{"formula": "Cu3VS4", "sg": "#121", "xc": "DFT (r2SCAN)", "atomic volume [Å³/atom]": 17.7, "lab value": "Cu3VS4 (P-43m): volume = 19.59 Å³/atom (diffraction)"}
{"formula": "Sn3Ge4Si3", "sg": "#44", "case": "+1.5% biaxial strain in the (001) plane", "xc": "DFT-PBEsol", "atomic volume [Å³/atom]": 25.6}
{"formula": "BaS6", "sg": "C2/c", "xc": "DFT (r2SCAN)", "atomic volume [Å³/atom]": 27.8}
{"formula": "BaYBi", "sg": "#139", "xc": "PET-MAD-S 1.6 (machine-learned potential)", "atomic volume [Å³/atom]": 37.1}
{"formula": "Ni3Pd2Cu", "sg": "#164", "case": "at 3 GPa", "xc": "mBEEF", "atomic volume [Å³/atom]": 12.3}
{"formula": "cubic cesium metatantalate", "xc": "CHGNet 0.3.0 (machine-learned potential)", "atomic volume [Å³/atom]": 14.2}
{"formula": "FePdCu2", "sg": "#119", "case": "spins parallel", "xc": "N12", "atomic volume [Å³/atom]": 12.5}
{"formula": "tungsten sulfide selenide (WSeS)", "sg": "#12", "case": "C2/m order with 55% unlike pairs", "xc": "HSE06+D3", "atomic volume [Å³/atom]": 19.1}